Calculated properties

[optB86b-vdW] layered perovskite Sr2RuO4 in I4/mmm: second-order elastic constant C33 = 249 GPa, second-order elastic constant C44 = 63.5 GPa, second-order elastic constant C66 = 60.7 GPa; vs experiment: C33 = 257.2 GPa (tetragonal layered perovskite, single crystal, 4 K, resonant ultrasound spectroscopy), C44 = 65.7 GPa (300 K, resonant ultrasound spectroscopy), C66 = 65.5 GPa (tetragonal layered perovskite, single crystal, 4 K, resonant ultrasound spectroscopy)
[DFT-PBEsol] LiMgPO4 in Pnma: lattice parameter along the a axis = 10.150 Å, lattice parameter b = 5.900 Å, c-axis lattice parameter = 4.685 Å; vs experiment: a = 10.147, b = 5.909, c = 4.692 Å (diffraction, on the paper's own axes)
[AM05] VCo3 in P63/mmc: lattice parameter along the a axis = 4.909 Å, c-axis lattice parameter = 11.964 Å; vs experiment: a = 5.032, c = 12.27 Å (diffraction)
[HSE06+D3] C15 RbBi2: lattice parameter along the a axis = 9.394 Å; vs experiment: a = 9.601 Å (C15 Cu2Mg type)
[DFT-r2SCAN] Ni31Si12 in P321: rigidity modulus μ of the isotropic aggregate = 75.7 GPa, tensile modulus (isotropic) = 204 GPa, isotropic transverse contraction ratio = 0.348, second-order elastic constant C11 = 340 GPa, second-order elastic constant C12 = 182 GPa, second-order elastic constant C13 = 158 GPa; vs experiment: Ni31Si12 (P321): Young's modulus = 177 GPa (average for polycrystalline thin film)
[BEEF-vdW] face-centered cubic Ni: second-order elastic constant C33 = 256 GPa, second-order elastic constant C44 = 122 GPa, second-order elastic constant C66 = 122 GPa; vs experiment: C44 = 118.5 GPa (single crystal, 298 K, demagnetised)
[r²SCAN0] MoOCl2 in C2/m: E_form = -1.50 eV atom⁻¹; vs experiment: formation enthalpy = -126 kcal/mol, or -1.37 eV/atom (298 K)
[BLYP] SrFe2As2 in I4/mmm: atomic volume = 20.4 Å³/atom; vs experiment: volume = 19.04 Å³/atom (diffraction)